{"compound": "fcc silver", "method": "PBE", "volume [Å³/atom]": 17.8, "measured": "volume 16.87 Å³/atom (diffraction)"}
{"compound": "Cd2ZnSTe2", "space_group": "Imm2, #44", "system": "under biaxial strain of -2% in the (001) plane", "method": "Stillinger-Weber (force field)", "volume [Å³/atom]": 28.2}
{"compound": "ordered Si0.5Ge0.5", "space_group": "Cm, #8", "system": "+3% [100] uniaxial strain", "method": "Tersoff (force field)", "volume [Å³/atom]": 23.7}
{"compound": "GeSi2N4", "space_group": "Pm, #6", "system": "under biaxial strain of +2% in the (001) plane", "method": "PBE", "remark": "doubtful", "energy relative to the unstrained cell [meV/atom]": 11.07}
{"compound": "In3Al4P5As2", "space_group": "Cm, #8", "method": "PET-MAD-S 1.6+D3(BJ) (machine-learned potential)", "energy of formation [eV/atom]": -0.53}
{"compound": "Cs2PtF6", "space_group": "P-3m1", "method": "RPBE", "remark": "doubtful: it includes the strain energy of another functional's geometry", "energy of formation [eV/atom]": -2.15}
{"compound": "Ti4HfCN4", "space_group": "R3m, #160", "system": "under biaxial strain of -0.75% in the (0001) plane", "method": "LDA", "density of states within about 0.2 eV of the Fermi level [states/eV per atom]": 0.348, "energy relative to the unstrained cell [meV/atom]": 1.952, "mean in-plane stress, positive in tension [GPa]": -4.276}
{"compound": "orthorhombic lead chloride", "system": "-0.8% [100] uniaxial strain", "method": "HSE06@PBE", "calculated band gap [eV]": 4.74, "measured": "PbCl2 (Pnma): band gap 4.86 eV (probably a direct gap, at an unstated temperature, from optical spectra, on microcrystals embedded in NaCl)"}
{"compound": "AlN (aluminum nitride)", "space_group": "F-43m, #216", "system": "+1% [001] uniaxial strain", "method": "GW (G0W0@PBE)", "calculated smallest direct gap [eV]": 5.362, "measured": "AlN (F-43m): smallest direct gap 5.93 eV (film, spectroscopic ellipsometry)"}
{"compound": "CoAlO3", "space_group": "R-3, #148", "system": "at 6 GPa", "method": "AM05", "calculated smallest direct gap [eV]": 1.072}
{"compound": "NbMoS3Se", "system": "atomically thin sheet", "method": "WC", "remark": "doubtful", "work function [eV]": 5.96}
{"compound": "Li2TiWO6", "space_group": "P4/m, #83", "system": "same cell size and shape as Li2SnWO6", "method": "AM05", "remark": "doubtful", "hole mass (harmonic mean over directions) [m_e]": 1.821}
{"compound": "ordered NbS1.5Se0.5", "space_group": "P3m1, #156", "system": "under biaxial strain of +1% in the (0001) plane", "method": "LDA", "calculated band gap [eV]": 0.00}
{"compound": "ordered Sn0.25Si0.75O2", "space_group": "Cmmm, #65", "system": "Cmm2-ordered", "method": "SevenNet-0 (machine-learned potential)", "energy relative to the Cmmm order [meV/atom]": -0.001}
{"compound": "InAlPAs", "space_group": "R3m, #160", "system": "under biaxial strain of -1% in the (0001) plane", "method": "PBEsol", "volume [Å³/atom]": 23.7}
{"compound": "LiLaRu2O6", "space_group": "P4/mmm", "method": "PBE", "net moment [μB/atom]": 0.14}
{"compound": "Gd5Ru3Ga2", "space_group": "I213", "method": "PBE+U", "energy of formation [eV/atom]": -0.43}
{"compound": "Ti3WSi8", "space_group": "Amm2, #38", "system": "+1% [100] uniaxial strain", "method": "PBE", "longest distance from Ti to its first shell of neighbours [Å]": 2.810, "mean transverse strain [%]": -0.322}
{"compound": "gamma′-GaNi3", "method": "LDA", "volume [Å³/atom]": 10.7}
{"compound": "TiTaCN", "space_group": "P3m1", "method": "PBE", "density of states within about 0.2 eV of the Fermi level [states/eV per atom]": 0.763, "mean Fermi velocity [10⁵ m/s]": 2.519}
{"compound": "ordered W0.5Mo0.5Te2", "space_group": "P-6m2, #187", "method": "PBE+D3(BJ)", "remark": "without LO-TO splitting", "top optical phonon [cm-1]": 288}
{"compound": "C2Si3", "space_group": "Cm", "system": "-1.2% uniaxial strain along [100]", "method": "PBEsol", "lattice constant a [Å]": 16.89, "lattice constant b [Å]": 3.145, "lattice constant c [Å]": 4.625, "density [g/cm³]": 3.033, "mean distance to the nearest neighbour [Å]": 1.830, "shortest distance from C to its first shell of neighbours [Å]": 1.567}
{"compound": "CdCu5O6", "space_group": "Cm, #8", "method": "PBEsol", "density of states within about 0.4 eV of the Fermi level [states/eV per atom]": 0.875, "spin polarisation near the Fermi level [%]": -2.21, "largest spin moment on one atom [μB]": 0.248}
{"compound": "VZrS4", "space_group": "P2/m, #10", "method": "PBE+D3(BJ)", "volume [Å³/atom]": 18.8}